First-principles data

When Na2HgGeO4 (space group Pmm2, no. 25) (at 1.5 GPa) is calculated with DFT-PBE, the volume per atom is 12.3 A^3/atom.
When EuBi3 (space group P4/mmm, no. 123) is calculated with SevenNet-l3i5 (machine-learned potential), the volume per atom is 31.8 A^3/atom.
We ran CHGNet 0.3.0 (machine-learned potential) on CoRh (space group P4/mmm, no. 123) (at 12 GPa) and found that its volume per atom is 12.0 A^3/atom.
When In2GaAlN4 (space group Pm, no. 6) (+2% (010) biaxial strain) is calculated with GFN1-xTB (tight binding), the volume per atom is 15.1 A^3/atom.
We ran CHGNet 0.3.0 (machine-learned potential) on TiCo3 (space group I4/mmm, no. 139) and found that its volume per atom is 11.6 A^3/atom. In experiments on TiCo3 (Pm-3m), the volume is 11.80 Å³/atom (diffraction).
We ran rVV10 on W2MoS6 (space group P3m1, no. 156) (-1.5% (0001) biaxial strain) and found that its volume per atom is 18.2 A^3/atom.
We ran DFT-PBEsol on Mn (space group P4132, no. 213) and found that its volume per atom is 10.5 A^3/atom. Experiment gives Mn (I-43m) a volume of 12.20 Å³/atom (diffraction).
When Tl2MnC2O6 (space group R-3) is calculated with PBE+U, the volume per atom is 17.4 A^3/atom.
When Pb2SnZrO6 (space group Fm-3m, no. 225) is calculated with MACE-MPA-0 (machine-learned potential), the volume per atom is 14.4 A^3/atom.
We ran DFT-PBEsol on Cu3AgBr4 (space group P-43m) and found that its volume per atom is 23.4 A^3/atom.
We ran PET-MAD-S 1.6 (machine-learned potential) on Cu2Ag5In3 (space group Pm, no. 6) and found that its volume per atom is 18.4 A^3/atom.
We ran PET-MAD-S 1.6 (machine-learned potential) on LiCdIn2 (space group F-43m, no. 216) and found that its volume per atom is 22.3 A^3/atom.
We ran MACE-MPA-0 (machine-learned potential) on TiAlN2 (space group P3m1, no. 156) and found that its volume per atom is 11.3 A^3/atom.
When InGaTe2 (space group I222, no. 23) (-1% (100) biaxial strain) is calculated with DFT-PBE, the volume per atom is 30.4 A^3/atom.
We ran PET-OMAD-S (machine-learned potential) on C15 CaAl2 (space group Fd-3m) and found that its volume per atom is 20.9 A^3/atom. When CaAl2 (Fd-3m) is measured, the volume is 21.49 Å³/atom (diffraction).
We ran PET-OMat-S (machine-learned potential) on HfTi4C2N3 (space group Imm2, no. 44) (-2% (001) biaxial strain) and found that its volume per atom is 10.0 A^3/atom.
We ran r²SCAN+D3(BJ) on B2NP (space group P-6m2, no. 187) (at 4 GPa) and found that its volume per atom is 11.9 A^3/atom.
We ran EAM (force field) on TaMo7 (space group C2/m, no. 12) and found that its volume per atom is 15.9 A^3/atom.
When GeSi3 (space group C2/m, no. 12) (-1.5% uniaxial strain parallel to [100]) is calculated with MACE-MPA-0 (machine-learned potential), the volume per atom is 20.9 A^3/atom.
When Mg3Pb3S5Se (space group P3m1) is calculated with DFT-PBEsol, the volume per atom is 21.9 A^3/atom.
We ran PET-OMat-S (machine-learned potential) on CdBiS2Cl (space group Pnma, no. 62) (-3% (100) biaxial strain) and found that its volume per atom is 24.2 A^3/atom. When unstrained CdBiS2Cl (Pnma) is measured, the volume is 23.76 Å³/atom (293 K, diffraction).
When TaV2N3 (space group I4/mmm, no. 139) is calculated with PET-OMat-S (machine-learned potential), the volume per atom is 9.7 A^3/atom.
We ran vdW-DF-cx on TiSiO4 (space group Cmmm) (+1.5% biaxial strain in the (001) plane) and found that its volume per atom is 9.4 A^3/atom.
We ran rigid-ion Morse (force field) on SnSiO4 (space group P2, no. 3) and found that its volume per atom is 14.8 A^3/atom.
When NbSe2F (space group Amm2, no. 38) is calculated with DFT-PBEsol, the volume per atom is 26.6 A^3/atom.
We ran DFT-PBE on GaAl3N4 (space group R-3m, no. 166) (-1.5% (11-20) biaxial strain) and found that its volume per atom is 8.5 A^3/atom.
We ran SevenNet-0 (machine-learned potential) on RhNi3Al4 (space group P4/mmm, no. 123) and found that its volume per atom is 12.4 A^3/atom.
We ran PET-MAD-S 1.6 (machine-learned potential) on GaAlO3 (space group R3c) (+1% biaxial strain in the (0001) plane) and found that its volume per atom is 9.2 A^3/atom.
We ran DFT-PBE on Sn2GeTe3 (space group P-3m1) (+2.4% uniaxial strain along [1-100]) and found that its volume per atom is 31.0 A^3/atom.
When Li2MgZrO4 (space group I-4m2) (+0.8% uniaxial strain along [001]) is calculated with rigid-ion Morse (force field), the volume per atom is 10.0 A^3/atom.
We ran SevenNet-l3i5 (machine-learned potential) on In3AlO6 (space group R3) (-0.8% biaxial strain in the (0001) plane) and found that its volume per atom is 11.8 A^3/atom.
We ran PBE+D3(BJ) on NbWS2Se2 (space group P-6m2, no. 187) and found that its volume per atom is 19.2 A^3/atom.